First-principles data

Ca$_2$MgZnN (P4/mmm, tetragonal)
functional: PBEsol
bulk modulus: 57 GPa

SnSe$_2$ (stannic selenide) (R-3m, rhombohedral), uniaxial [11-20] strain of +1%
functional: vdW-DF-cx
energy relative to the unstrained cell: 0.594 meV/atom
uniaxial stress, positive in tension: 0.833 GPa

Co5Ge3 (Cmmm), +2.4% biaxial strain in the (010) plane
functional: GAM
magnetic moment: 0.26 μB per atom

AgCu$_2$Bi$_4$ (R-3m, rhombohedral)
functional: r2SCAN
elastic constant C33: 66.75 GPa
elastic constant C44: 22.03 GPa
Poisson's ratio (Hill average): 0.414
longitudinal speed of sound in a polycrystal: 2.827 km/s
transverse speed of sound in a polycrystal: 1.085 km/s
elastic Debye temperature: 125.9 K

LaMn$_2$SiN (Cmcm, orthorhombic), uniaxial [100] strain of +0.75%
functional: r2SCAN
largest spin moment on one atom: 3.476 μB
energy relative to the unstrained cell: 0.455 meV/atom
uniaxial stress, positive in tension: 1.147 GPa

ZrRuCoGa (F-43m, cubic)
functional: LDA
density of states within about 0.2 eV of the Fermi level: 0.147 states/eV per atom
mean Fermi velocity: 3.410 10⁵ m/s

Ca$_2$WInO$_6$ (Fm-3m, cubic), under 4 GPa
functional: PBEsol
volume: 12.7 Å³ per atom

ZrTi3B2 (P-1), -0.75% biaxial strain in the (100) plane
functional: PET-MAD-S 1.6 (machine-learned potential)
volume: 14.0 Å³ per atom

In$_3$Ag$_2$Co$_2$Sb$_3$ (P3m1, trigonal), uniaxial [1-100] strain of -3.6%
functional: r2SCAN+SOC
remark: doubtful
energy relative to the unstrained cell: 5.088 meV/atom

C$_{14}$H$_{14}$N$_4$O$_4$ (P-1, triclinic), +3% (100) biaxial strain
functional: r2SCAN+D3(BJ)
volume: 9.4 Å³ per atom
experiment: unstrained C14H14N4O4 (P-1): volume 9.93 Å³/atom (298 K, diffraction)

thortveitite-type scandium digermanate (C2/m, monoclinic), under 3 GPa
functional: BEEF-vdW
calculated smallest direct gap: 4.452 eV

WIrCu$_4$ (F-43m, cubic)
functional: r2SCAN
density of states within about 0.2 eV of the Fermi level: 0.570 states/eV per atom
shear modulus (Hill average): 105.2 GPa
Young's modulus (Hill average): 276.7 GPa
elastic constant C11: 407.9 GPa
elastic constant C12: 170.4 GPa
elastic constant C44: 97.03 GPa

Ca$_3$FeNb$_2$O$_9$ (P-3m1, trigonal), under 6 GPa
functional: PBEsol
lattice constant a: 5.505 Å
lattice constant c: 6.772 Å
density: 4.726 g/cm³
mean distance to the nearest neighbour: 2.091 Å
shortest distance from Fe to its first shell of neighbours: 1.950 Å
longest distance from Fe to its first shell of neighbours: 1.950 Å

LuPo (lutetium polonide) (Fm-3m, cubic)
functional: AM05+SOC
density of states within about 0.2 eV of the Fermi level: 0.725 states/eV per atom
mean Fermi velocity: 6.457 10⁵ m/s

Zr$_3$Au$_3$Zn$_3$Al$_2$Ga (P-1, triclinic)
functional: HSE06
density of states within about 0.4 eV of the Fermi level: 0.407 states/eV per atom

Rh6PdCu (C2/m)
functional: PBEsol
volume: 13.4 Å³ per atom